DFT results

PBE predicts that KMn3O6 in Cmcm, No. 63 has a maximum local magnetic moment of 3.17 Bohr magnetons and a saturation magnetization of 0.80 T. r2SCAN predicts that LiCo2O4 in Fd-3m has a maximum local magnetic moment of 0.37 Bohr magnetons, a saturation magnetization of 0.19 T, an abs(P(E_F)) of 100 % and a FM stabilisation energy against the most favourable competing order of 12 meV per magnetic atom. r2SCAN gives BaPt5Ge3 in Cmcm, No. 63 a magnetic moment of 0.0 μ_B/atom. r2SCAN predicts that KTlH4 in I4_1/a, No. 88 has a magnetic moment of 0.0 μ_B/atom. r2SCAN gives Cu6CrO8Cl in Fm-3m, No. 225 (remark: the magnetic order is undecided) a maximum local magnetic moment of 2.07 Bohr magnetons, a saturation magnetization of 0.19 T, an abs(P(E_F)) of 24 % and a FM stabilisation energy against the most favourable competing order of -32 meV per magnetic atom. r²SCAN+rVV10 gives Sr4Cr5O9 in Cmmm, No. 65 a theoretical bandgap energy of 0.7 eV. DD-r²SCANH predicts that α-eucryptite (LiAlSiO4) has a theoretical bandgap energy of 9.6 eV. r2SCAN predicts that Sb2O3 in P42/nmc has a V/N of 17 Å3/atom. When Sb2O3 (Fd-3m) is measured, the volume is 17.10 Å³/atom (diffraction). PBE predicts that Sr2HoBiO6 in P21/c has an enthalpy of formation of -2.4 eV atom⁻¹. r²SCAN+D3 gives Mg(OH)2·H2O in P1, No. 1 an enthalpy of formation of -1.6 eV atom⁻¹. r2SCAN gives Mg6RhO8 in Fm-3m, No. 225 an enthalpy of formation of -2.5 eV atom⁻¹. r²SCAN+rVV10 predicts that Sr2CoSnO6 in R-3, No. 148 has a magnetic moment of 0.0 μ_B/atom. r2SCAN predicts that NbMo2B6 in P6/mmm, No. 191 has a bulk modulus K of 307 GPa. PBE predicts that Rb3OI in P6_3/mmc, No. 194 has a magnetic moment of 0.0 μ_B/atom. r2SCAN gives Pt3CuB in R-3c, No. 167 a magnetic moment of 0.0 μ_B/atom. r2SCAN gives Ca9Ge in P-31m, No. 162 an enthalpy of formation of -0.1 eV atom⁻¹. r2SCAN predicts that Li2RhF7 in P4_2/m, No. 84 has a crystal density of 2.65 g/cm^3 and a crystal binding energy relative to isolated atoms of 3.67 eV atom⁻¹. r2SCAN predicts that ScTi2ZnAl6 in Cmmm, No. 65 has a bulk modulus K of 106 GPa. r2SCAN gives CsAgNpS3 in Cmcm a shear elastic modulus of 21 GPa and a Young's modulus of elasticity of 52 GPa. r2SCAN predicts that TiPdSb in F-43m, No. 216 (remark: the magnetic order is undecided) has a maximum local magnetic moment of 0.89 Bohr magnetons, a saturation magnetization of 0.00 T, an abs(P(E_F)) of 0.0 % and a FM stabilisation energy against the most favourable competing order of 0.0 meV per magnetic atom. PBE predicts that Os7Ir2Cu in P-6m2 has a V/N of 14 Å3/atom. r²SCAN+rVV10 predicts that MgCdPo2 in R3m, No. 160 has an enthalpy of formation of -0.5 eV atom⁻¹. r²SCAN+rVV10 predicts that NiTa2Se4 in P3m1, No. 156 has a crystal density of 8.88 g/cm^3, a crystal binding energy relative to isolated atoms of 5.37 eV atom⁻¹ and a density of states at the Fermi energy of 0.665 per eV per atom. HSE06 with spin-orbit coupling gives MgInGaTe4 in I-4 a HSE06+SOC band gap of 2.04 eV, a spin-orbit split-off energy Δ_SO (HSE06) of 0.923 eV, a VBM spin splitting (HSE06) of 1 meV, an α_R (VBM, HSE06) of 0.11 eV Å, a CB-edge spin splitting Δ_c from HSE06 of 0.000 meV and a CBM Rashba splitting coefficient calculated with HSE06 of 0.08 eV Å.